crystal	space group	case	functional	remark	result	experiment
monoclinic SnBr2 (tin(II) bromide)	C2/m	P = 6 GPa	rVV10	-	volume 27.2 Å³ per atom	-
φ-AgIn2	I4/mcm	-4.5% isotropic strain within the (110) plane	TM	-	calculated band gap 0.00 eV	unstrained AgIn2 (C16, I4/mcm): band gap 0 eV (a metal, no gap)
MgZn2S2Te	P3m1	-	TASK	-	calculated smallest direct gap 1.888 eV	-
CdTe (cadmium telluride)	-	-1.6% [110] uniaxial strain	bond-order (force field)	without LO-TO splitting	highest zone-center phonon frequency 186 cm⁻¹	unstrained CdTe (F-43m): highest zone-centre phonon 141 cm⁻¹ (Raman scattering)
monoclinic Ba2Zn3Al	Cm	-	PBEsol	-	lowest optical phonon at the zone centre (negative if imaginary) 53.66 cm⁻¹; electron-phonon coupling constant λ 0.787; electrons' mean free path at 300 K 2.611 nm	-
Fr2ZnF4	I4/mmm	-	HSEsol+SOC	-	volume 19.3 Å³ per atom	-
orthorhombic ScRhCuAu	Pmmm	-	PET-MAD-S 1.6 (machine-learned potential)	-	volume 15.2 Å³ per atom	-
wolframite-type gallium niobate	-	-	r2SCAN	-	shear modulus (Hill average) 83.57 GPa; Young's modulus (Hill average) 222.0 GPa; Poisson's ratio (Hill average) 0.329; longitudinal speed of sound in a polycrystal 7.450 km/s; transverse speed of sound in a polycrystal 3.765 km/s	-
orthorhombic ZnSnPAs	I212121	-	PET-MAD-S 1.6 (machine-learned potential)	-	lowest optical phonon at the zone centre (negative if imaginary) 78.94 cm⁻¹; mean lattice thermal conductivity at 300 K 22.62 W/(m K); mean lattice thermal conductivity at 300 K with a single isotope of each element 23.47 W/(m K)	ZnSnPAs (alloy, I-42d): thermal conductivity 2.3 W/(m K) (300 K, flash thermal diffusivity)
tetragonal LaAgO	P4/nmm	-	HSE06	-	calculated band gap 0.00 eV	-
V2RhGa	P4/mmm	-	WC	-	density of states within about 0.2 eV of the Fermi level 1.079 states/eV per atom	-
triclinic ScBi2SbS6	P1	+2.4% [001] uniaxial strain	WC	-	calculated smallest direct gap 1.753 eV	-
rhombohedral CaLa2Au	R-3m	-	HSE06	-	volume 38.0 Å³ per atom	-
tetragonal Ag2ZnSnS4 (silver zinc tin sulfide)	I-42m	-0.5% isotropic strain within the (110) plane	r2SCAN	-	lowest optical phonon at the zone centre (negative if imaginary) 43.56 cm⁻¹	-
orthorhombic BaMg2Zn2	Cmmm	-	PBEsol	-	formation energy -0.06 eV per atom	-
Mg2NiCu	Fm-3m	-	r2SCAN	-	lattice constant a 6.133 Å; density 4.919 g/cm³; mean distance to the nearest neighbour 2.656 Å	-
CdYAl	P63/mmc	-	MACE-MPA-0 (machine-learned potential)	-	formation energy -0.39 eV per atom	-
rhombohedral ordered Hg0.4Zn0.6Se0.8Te0.2	R3m	-	r2SCAN	-	volume 26.4 Å³ per atom	-
hexagonal BaAgP	P-6m2	ε = -4.5% along [0001], all other strain components zero	M06	-	calculated smallest direct gap 2.210 eV	-
trigonal Hf3SSe2Te3	P3m1	-4.5% isotropic strain within the (0001) plane	MN12-SX	-	density of states within about 0.2 eV of the Fermi level 0.179 states/eV per atom	-
orthorhombic IF (iodine monofluoride)	Cmcm	-	r²SCAN+D3(BJ)	-	highest zone-centre vibration of the computed cell 464.3 cm⁻¹	-
hexagonal MgZn2Se3	P63mc	-	HSE06	-	calculated smallest direct gap 2.677 eV	-
hexagonal PbTe (lead telluride)	P63/mmc	-	WC	without LO-TO splitting	highest zone-center phonon frequency 107 cm⁻¹	PbTe (Fm-3m): highest zone-centre phonon 31.7 cm⁻¹ (a transverse optical mode, at 300 K)
CuAu2AsSe4	I-42m	-	r²SCAN+SOC	-	formation energy 0.01 eV per atom	-